Simulation summary

Within PET-OMAD-S (machine-learned potential), a (0001) slab of hexagonal-diamond Ge (film thickness: 9.9 Å, termination: H) is found to have an excess energy per unit surface area vs. the bulk and free H2 molecules of 0.269 J m-2.

A (100) slab of VO2(B) (film thickness 17.2 Å) was studied in GGA-PBEsol, where its net spin moment equals 0.3 μB/atom.

Within DFT-LDA, a (11-20) slab of ordered Mg0.5Hg0.5S (R3m) (film thickness 8.1 Å) is found to have a specific surface energy of 0.5 J m-2.

ordered PbS0.6Te0.4 (R-3m) was studied in PET-MAD-S 1.6 (machine-learned potential), where its formation energy from the elements equals -0.6 eV atom⁻¹.

Within HSE06@PBE, Mg3HgSTe3 (P3m1) is found to have a calculated band gap of 1.4 eV.

I substituting for Se (site 1 of 3) in a sheet of Sb2Se3 (16.7% I) was studied in WC, where its total spin magnetic moment of the cell equals 0.979 Bohr magnetons and its largest on-site spin moment equals 0.559 Bohr magnetons.

Within GGA-PBEsol, a sheet of TaSnTe2Se2 (remark: doubtful) is found to have a work function of 5.2 eV.

A (110) slab of ordered InTe0.5Se0.5 (P4/mmm) (film thickness 12.2 Å) was studied in AM05 (remark: doubtful: it includes the strain energy of another functional's geometry), where its specific surface energy equals 0.2 J m-2.

Within vdW-DF-cx, a (110) slab of zinc blende HgS (film thickness 12.5 Å) is found to have an EA of 5.2 eV.

S substituting for As (site 1 of 4) in ordered AlAs0.8Sb0.2 (Cm) (1-in-12 replacement) was studied in GGA-PBE (remark: doubtful), where its total spin magnetic moment of the cell equals 0.075 Bohr magnetons and its largest on-site spin moment equals 0.002 Bohr magnetons.

When TaTe4 (P4cc) is measured, the volume is 28.89 Å³/atom (diffraction). TaTe4 (P4/mcc) was studied in GGA-PBE, where its mean atomic volume equals 31 Å3/atom.

A neutral missing P atom in AlPO4 (I-4) (48-atom simulation cell, -1% equibiaxial strain parallel to (001)) was studied in GGA-PBEsol (remark: doubtful), where its largest on-site spin moment equals 1.031 Bohr magnetons.